Computed values

In2GaAl3N6 (space group Cm), +1.5% biaxial strain in the (001) plane; GGA-PBEsol; lattice parameter a 12.21 angstrom; b-axis length 3.295 angstrom; c 7.629 angstrom; mass density 5.209 g/cm3; mean nearest-neighbour (NN) spacing 1.948 angstrom; shortest N–neighbor distance in the first coordination shell 1.884 angstrom
BaH$_2$ (space group Fm$\bar{3}$m); LDA (remark: doubtful: it includes the strain energy of another functional's geometry); formation energy per atom -0.58 eV atom⁻¹ [expt.: BaH2 (Pnma): formation enthalpy = -42.7 kcal/mol (298 K)]
ordered Na$_{0.5}$Li$_{0.5}$Zr$_2$O$_4$ (space group F$\bar{4}$3m); PET-OMat-S (machine-learned potential); bulk elastic modulus 99 GPa
IrCo$_2$ (space group I4/mmm); MACE-MPA-0 (machine-learned potential) (remark: not the ground state); softest optical mode frequency at q = 0 (negative if unstable) 131.8 cm⁻¹
BN (space group P$\bar{6}$m2); HSE06; calculated minimum direct band gap 5.843 eV [expt.: BN (hexagonal (layered), P63/mmc): smallest direct gap = 6.42 eV (film, 300 K, photocurrent excitation spectroscopy)]
Ni$_4$CoSi$_{10}$ (space group R$\bar{3}$m); SevenNet-0 (machine-learned potential); mean atomic volume 13.3 A^3/atom
SbAlSeTe$_2$, sheet; HSE06 (remark: doubtful); conduction band minimum below the vacuum level 3.78 eV
Fe$_2$RuTiO$_6$ (space group R3); GGA-PBEsol; magnetization M 0.00 Bohr magnetons per atom
rock-salt GaN (space group Fm$\bar{3}$m); GFN1-xTB (tight binding); mean atomic volume 11.0 A^3/atom [expt.: GaN (P63mc): volume = 11.52 Å³/atom (diffraction)]
RuSr$_2$O$_2$S$_2$ (space group I4/mmm), +1.5% biaxial strain parallel to (110), zero out-of-plane strain; GGA-PBEsol; electronic DOS in a window of about ±0.2 eV centered on the Fermi energy 0.521 states/eV per atom; spin polarisation near the Fermi level -38.25 %; maximum atom-resolved spin moment 1.217 Bohr magnetons; strain energy E$_s$ 4.373 meV/atom; mean in-plane normal stress in the tension-positive convention 2.833 GPa
SiPd (space group P6$_3$/mmc); optB86b-vdW; mean atomic volume 15.7 A^3/atom [expt.: SiPd (Pnma): volume = 14.51 Å³/atom (diffraction)]
ordered Mg$_{0.5}$Zn$_{0.5}$TiO$_3$ (space group R3), (0001) plane strained biaxially by -0.5%; GLLB-SC; calculated minimum direct band gap 5.478 eV